Computed values

## Au2Ag3Sr (space group P6/mmm, No. 191)
DFT-r2SCAN results
V/N: 21.5 Å³ per atom

## Ga2ZnAg (space group P4/mmm, No. 123)
DFT-r2SCAN results
ρλ figure of merit along the worst transport axis: 8.40 ×10⁻¹⁶ Ω m²

## Ni5GeB (space group P4/mmm)
DFT-r2SCAN results
interband contribution to ε2 at 0.5 eV: 60
interband contribution to ε2 at 0.75 eV: 44
interband contribution to ε2 at 1 eV: 53
interband contribution to ε2 at 1.25 eV: 40
interband contribution to ε2 at 1.5 eV: 37
interband contribution to ε2 at 2 eV: 25

## Au3La2Ge (space group Fmmm, No. 69)
DFT-r2SCAN results
interband contribution to ε2 at 3 eV: 7.2
interband contribution to ε2 at 5 eV: 8.2

## Y2Ba3O5F2 (space group I4/mmm, No. 139)
DFT-HSE06 results
calculated smallest direct gap: 5.22 eV
calculated Eg (with SOC): 5.17 eV

## PbNi2Er2 (space group Cmmm, No. 65)
DFT-r2SCAN results
Ni-site Vzz: 6.55 ×10²¹ V/m²
Ni-site field-gradient asymmetry parameter: 0.05
absolute value of the nuclear quadrupole coupling constant of nickel: 25.7 MHz
highest nuclear quadrupole resonance frequency of nickel: 12.8 MHz
Pb-site Vzz: -25.7 ×10²¹ V/m²
Pb-site field-gradient asymmetry parameter: 0.67

## RbCuSe2O8 (space group C2/m, No. 12)
DFT-r2SCAN results
hole effective mass along [010]: 1.1 mₑ
effective mass of holes at 7° to the bc-plane normal: 42 mₑ

## chalcopyrite MgSiN2 (space group I-42d)
DFT-r2SCAN results
incompressibility: 188 GPa
experimental value: MgSiN2 (Pna21): bulk modulus 184 GPa (powder)

## SnCaBa2Se4 (space group P2/m, No. 10)
r2SCAN+rVV10 results
electron effective mass along [010]: 0.39 mₑ
electron effective mass along [101]: 0.40 mₑ
electron effective mass along [10−1]: 0.64 mₑ

## Pd5La (space group Cmmm, No. 65)
DFT-r2SCAN results
minimum Pd–Pd interatomic distance: 2.77 Å
minimum lanthanum–palladium bond distance d_min: 2.93 Å

## Pt7Ni5 (space group Pm, No. 6)
DFT-r2SCAN results
DOS at the Fermi level (SOC included): 0.83 per eV per atom
cohesion energy calculated with SO coupling: 4.97 eV per atom

## Cu3(PO4)F3 (space group R3)
DFT-r2SCAN results
rate of change of the band gap with pressure: 14.7 meV/GPa
calculated ∂Eg/∂(ln V): -0.62 eV
calculated change in the smallest direct energy gap per unit volumetric strain: -1.20 eV
d ln μ/d ln V of the magnetic moment μ: -0.04
bulk modulus: 42.3 GPa

## Sn2La6TeSe3 (space group C2/m, No. 12)
r2SCAN+rVV10 results
Sn 5p orbital occupancy per atom: 3.0
centre of gravity of the occupied Sn 5p states with respect to the Fermi energy: -1.28 eV
Te 5s orbital occupancy per atom: 1.6
centre of gravity of the occupied Te 5s states with respect to the Fermi energy: -11.99 eV
Te 5p orbital occupancy per atom: 4.4
centre of gravity of the occupied Te 5p states with respect to the Fermi energy: -3.69 eV

## La5Sb2NSe (space group P4/mmm, No. 123)
r2SCAN+rVV10 results
unscreened intraband plasma energy: 2.93 eV
minimum unscreened plasma energy over polarizations: 1.79 eV
position of the lowest plasmon resonance: 11.17 eV
solar energy absorption of an opaque layer: 57 %
visible light transmittance of a 10 nm film: 54 %
spectral extent of optical hyperbolicity: 0.00 eV

## AgNa5F6 (space group C2/m, No. 12)
DFT-r2SCAN results
Ag-site Vzz: 0.98 ×10²¹ V/m²
Ag-site field-gradient asymmetry parameter: 0.48

## Sc8CP3Te3 (space group R-3m)
DFT-r2SCAN results
Sc 3d orbital occupancy per atom: 1.9
C 2p orbital occupancy per atom: 3.5
centre of gravity of the occupied C 2p states with respect to the Fermi energy: -2.76 eV
P 3p orbital occupancy per atom: 4.1
centre of gravity of the occupied P 3p states with respect to the Fermi energy: -3.40 eV
Te 5s orbital occupancy per atom: 1.7

## ZnCu6Ti (space group C2/m, No. 12)
DFT-r2SCAN results
ρλ figure of merit along the worst transport axis: 28.2 ×10⁻¹⁶ Ω m²

## CoYSi3 (space group I4mm, No. 107)
DFT-r2SCAN results
minimum cobalt–silicon bond distance d_min: 2.20 Å
minimum yttrium–silicon bond distance d_min: 2.94 Å

## PtAg3 (space group Pm-3m)
DFT-r2SCAN results
ωp: 7.18 eV
vF,rms: 10.3 ×10⁵ m/s
interconnect figure of merit ρλ: 10.6 ×10⁻¹⁶ Ω m²

## FrNO2 (space group P3121, No. 152)
DFT-r2SCAN results
mean Bader charge on francium atoms: 0.91 e
mean Bader charge on nitrogen atoms: 0.45 e
mean Bader charge on oxygen atoms: -0.68 e

## TaGeSi (space group P4/nmm, No. 129)
DFT-r2SCAN results
Ta 5d orbital occupancy per atom: 4.2
centre of gravity of the occupied Ta 5d states with respect to the Fermi energy: -2.31 eV
Ge 4s orbital occupancy per atom: 1.4
centre of gravity of the occupied Ge 4s states with respect to the Fermi energy: -8.15 eV
Ge 4p orbital occupancy per atom: 2.7
centre of gravity of the occupied Ge 4p states with respect to the Fermi energy: -2.84 eV

## TaCoLaBaO6 (space group Cm, No. 8)
r2SCAN+U results
Néel temperature TN: 12 K
mean-field transition temperature TMF: 16 K
paramagnetic Curie temperature θp: -17 K
spin-wave bandwidth: 2.8 meV
max. magnon speed: 2.0 km/s

## Fe2CsSe3 (space group Cmcm, No. 63)
r2SCAN+rVV10 results
largest local spin moment inside an integration sphere: 3.19 μB
energy difference E_non-AM − EAM between the most stable non-altermagnetic and altermagnetic orders: -2.1 meV per magnetic atom
experimental value: ordered moment 1.705 μB (single crystal, for Fe, 4 K, single-crystal neutron diffraction)

## V4SiC2 (space group Cmcm)
DFT-r2SCAN results
Si-site Vzz: -0.75 ×10²¹ V/m²
Si-site field-gradient asymmetry parameter: 0.29
C-site Vzz: -0.74 ×10²¹ V/m²
C-site field-gradient asymmetry parameter: 0.29

## Pt7Rh4Zr (space group P-1, No. 2)
DFT-r2SCAN results
Zr-site Vzz: 2.23 ×10²¹ V/m²
Zr-site field-gradient asymmetry parameter: 0.97
absolute value of the nuclear quadrupole coupling constant of zirconium: 9.48 MHz
highest nuclear quadrupole resonance frequency of zirconium: 2.52 MHz

## La6Zn2Al (space group Immm)
DFT-r2SCAN results
interband contribution to ε2 at 0.5 eV: 94
interband contribution to ε2 at 0.75 eV: 67
interband contribution to ε2 at 1 eV: 49
interband contribution to ε2 at 1.25 eV: 39
interband contribution to ε2 at 1.5 eV: 32
interband contribution to ε2 at 2 eV: 21

## Pb4Rb2O7 (space group P-1, No. 2)
DFT-r2SCAN results
elastic constant C11: 124 GPa
elastic constant C12: 21.4 GPa
elastic constant C13: 18.7 GPa
elastic constant C22: 70.9 GPa
elastic constant C23: 26.9 GPa
elastic constant C33: 48.1 GPa

## MnHgI3 (space group P-1, No. 2)
r2SCAN+U+rVV10 results
mean Mn spin moment together with the spin it induces in its surroundings: 5 μB

## NpYGe2O8 (space group I-4m2, No. 119)
DFT-r2SCAN results
hull distance: 52 meV per atom
cohesive energy: 5.92 eV per atom
volumetric mass density: 6.40 g/cm³
formation energy E_f calculated with spin–orbit coupling (SOC): -2.689 eV per atom

## Bi6AtO12 (space group R-3, No. 148)
r2SCAN+rVV10 results
minimum astatine–oxygen bond distance d_min: 2.09 Å
minimum bismuth–oxygen bond distance d_min: 2.18 Å

## NbSr7Si2N9 (space group P21/m, No. 11)
DFT-r2SCAN results
mean Sr Bader volume: 17.8 Å^3
mean Nb Bader volume: 12.3 Å^3
mean Si Bader volume: 3.6 Å^3
mean N Bader volume: 18.6 Å^3

## Dy2O3 (space group P-3m1)
DFT-r2SCAN results
mean Dy Bader volume: 13.5 Å^3
mean O Bader volume: 13.4 Å^3